DFT results

crystal & space group & system & method & remark & result & lab value \\
\hline
CaPd2AsP3 & Imm2 & - & PBEsol+DMFT & - & maximum dynamically screened moment of a d shell in the paramagnetic state 0.009 μB; largest unscreened (instantaneous) d-shell local moment 0.710 μB; quasiparticle mass renormalisation 1.015 & - \\
AlKSeTe & I212121 & - & SOGGA & - & effective mass of electrons 0.24 m0 & - \\
K5PS & P4/mmm & - & SOGGA & doubtful & hole eff. mass (directional harmonic avg.) 0.596 m0 & - \\
ordered Sc0.8In0.2N & I4/m & - & r2SCAN+rVV10 & doubtful: it includes the strain energy of another functional's geometry & formation enthalpy -1.8 eV per atom & - \\
Mg2SiGeSb4 & I-4 & - & DFT-PBEsol & - & bulk elastic modulus 45 GPa & - \\
B5P2As2Sb & Imm2 & - & DFT-PBEsol & - & transverse sound velocity v_t of the polycrystalline aggregate 5.181 km/s; Debye characteristic temperature from elastic data 712.0 K & - \\
foordite tin niobate & - & -3.6% strain applied along the [100] axis & r2SCAN+D3(BJ) & - & static dielectric constant κ 62 & - \\
Ba2Ag5AsSe5S & Cm & - & BEEF-vdW & - & effective mass of electrons 0.54 m0 & - \\
Si2GeGa & Cm & - & DFT (LDA) & - & atomic volume 19 Å3/atom & - \\
WRh2Cu & Pmmm & - & PET-MAD-S 1.6 (machine-learned potential) & - & frequency of the lowest Γ-point optical mode (negative values denote imaginary frequencies) 98.41 cm⁻¹ & - \\
CoCN2 (cobalt cyanamide) & P63/mmc & - & DFT-PBEsol & - & formation enthalpy 0.2 eV per atom & - \\
CuPS3 & P42/mnm & +3.6% uniaxial deformation along [001], cell otherwise fixed & DFT-r2SCAN & - & computed VBM–CBM gap 1.4 eV & unstrained CuPS3 (P42/mnm): band gap = 2.2 eV (298 K, UV-vis diffuse reflectance) \\